Calculated properties

When Na2SO4 (Fddd) is measured, the volume is 12.67 Å³/atom (diffraction).
Q: What does PET-MAD-S 1.6 (machine-learned potential) give for thenardite (Na$_{2}$SO$_{4}$) [No. 70]?
A: The volume is 12.4 Å³/atom.

Measurements on Tl (Im-3m) find a volume of 29.25 Å³/atom (diffraction).
Task: estimate the PET-OMAD-S (machine-learned potential) result for bcc Tl.
Answer: volume 28.5 Å³/atom

Q: What does SevenNet-0 (machine-learned potential) give for La$_{2}$S$_{2}$Te [No. 69]?
A: The volume is 30.6 Å³/atom.

Q: What does r²SCAN give for RuNiAl$_{2}$ intermetallic [No. 123]?
A: The volume is 12.6 Å³/atom.

In experiments on TaTe4 (P4cc), the volume is 28.89 Å³/atom (diffraction).
Q: What does PBEsol give for the tantalum telluride TaTe$_{4}$ [No. 124]?
A: The volume is 28.5 Å³/atom.

Q: What does PBE give for the barium copper cobalt arsenide BaCuCoAs$_{2}$ [No. 119]?
A: The volume is 20.8 Å³/atom.

In experiments on LaMn2Si2 (I4/mmm), the volume is 17.96 Å³/atom (diffraction).
Task: estimate the PBE result for the lanthanum manganese silicide LaMn$_{2}$Si$_{2}$ [No. 139].
Answer: volume 17.1 Å³/atom

In experiments on Co (Fm-3m), the volume is 11.13 Å³/atom (291 K, diffraction).
Task: estimate the PBEsol result for face-centered cubic Co.
Answer: volume 10.4 Å³/atom

Q: What does PBE give for PbSiGe$_{2}$ [No. 8]?
A: The volume is 27.0 Å³/atom.

Task: estimate the PBE result for ordered MgS$_{0.5}$Se$_{0.5}$ [No. 156].
Answer: volume 24.9 Å³/atom

Q: What does rigid-ion Morse (force field) give for SnZn$_{4}$GeSi$_{2}$O$_{12}$ [No. 146]?
A: The volume is 9.9 Å³/atom.

Task: estimate the LDA result for ordered Si$_{0.875}$Ge$_{0.125}$ [No. 146].
Answer: volume 17.7 Å³/atom

As measured, LiPdGa2 (Fm-3m) has a volume of 13.87 Å³/atom (diffraction).
Task: estimate the MACE-MPA-0 (machine-learned potential) result for LiPdGa2 [Fm-3m].
Answer: volume 14.8 Å³/atom

Task: estimate the SevenNet-0 (machine-learned potential) result for SnPb$_{2}$S$_{2}$Se [No. 156].
Answer: volume 27.4 Å³/atom

Q: What does CHGNet 0.3.0+D3(BJ) (machine-learned potential) give for ordered WS$_{1.5}$Te$_{0.5}$ [No. 26]?
A: The volume is 18.9 Å³/atom.

Experiment gives BN (F-43m) a volume of 5.91 Å³/atom (diffraction).
Task: estimate the r2SCAN+rVV10 result for BN [No. 187].
Answer: volume 8.7 Å³/atom